PBEsol predicts that the (010) surface plane of Mg₂CuNiGe₂ (Ibam, No. 72) (12.3 Å film) has a workfunction of 3.7 eV.
r2SCAN+rVV10 gives AlOCl (aluminum chloride oxide) (Pca2₁, No. 29) a mean atomic volume of 18 Å^3/atom. In the lab, AlOCl (Pmmn) shows a volume of 16.71 Å³/atom (diffraction).
r2SCAN predicts that the (101̄1) surface plane of HfCu₂ (P6/mmm, No. 191) (6.7 Å film) has a surface energy σ of 1.8 J/m².
HSE12s predicts that a (112̄0) surface slab of YHfP₂ (about 8 Å thick (on the ordered crystal's own axes), with Lu for the outermost Y) has a workfunction of 3.8 eV.
r2SCAN gives La₂Pt₃ZnSn₄ (P4̄m2, No. 115) a density of states N(E) averaged over approximately EF ± 0.4 eV of 0.378 states/eV per atom.
MS0 gives the (101̄1) surface plane of Sr₄S₃ (R3̄m, No. 166) (10.9 Å film) a workfunction of 3.4 eV.
r2SCAN predicts that a neutral Sr vacancy in Sr2ZrTiO6 (C2/m) (30-atom cell, from the pure elements) has an E_form of 9.6 eV.
r2SCAN predicts that the (112̄0) surface plane of Ag₄CuIn (P3m1, No. 156) (4.4 Å film) (remark: doubtful) has a workfunction of 4.4 eV.
MS-PBEl gives an iodine dopant on a selenium site (I_Se) (site 4 of 6) in CaAsSe₃ (P1, No. 1) (1 in 18) (remark: doubtful: it includes the strain energy of another functional's geometry) a ΔE_sub of 0.6 eV.
MACE-MPA-0 (machine-learned potential) predicts that D019 MoCo₃ has a mean atomic volume of 12 Å^3/atom. In experiments on MoCo3 (P63/mmc), the volume is 11.69 Å³/atom (diffraction).
r2SCAN gives the neutral sulfur vacancy (V_S) (site 1 of 3) in Sn₃Ge₄S₃Te₄ (Cm, No. 8) (42-atom cell, from the pure elements) an E_form of 2.4 eV.
PET-OMAD-S (machine-learned potential) gives a neutral zirconium-on-tin antisite defect (Zr_Sn) in Zr₆RuSn₂ (P6̄2m, No. 189) (27-atom cell, from the pure elements) an E_form of 1.9 eV.
mTASK gives the neutral aluminum vacancy (V_Al) (14-fold site) in Ru₂IrNiAl₄ (R3̄m, No. 166) (32-atom cell) a density of states N(E) averaged over approximately EF ± 0.4 eV of 0.282 states/eV per atom.
r2SCAN+rVV10 predicts that Sn₄PtS₈Se₂ (P3m1, No. 156) (remark: doubtful: it includes the strain energy of another functional's geometry) has a ΔHf of -0.6 eV atom⁻¹.
HSE06 predicts that the neutral zirconium vacancy (V_Zr) in ZrTi₂Al₅ (C2/m, No. 12) (32-atom cell, from the pure elements) (remark: doubtful: it includes the strain energy of another functional's geometry) has an E_form of 3.2 eV.
HSE06 predicts that the (001) surface plane of SrAuP (P2₁3, No. 198) (9.8 Å film) has a computed direct band gap of 1.045 eV.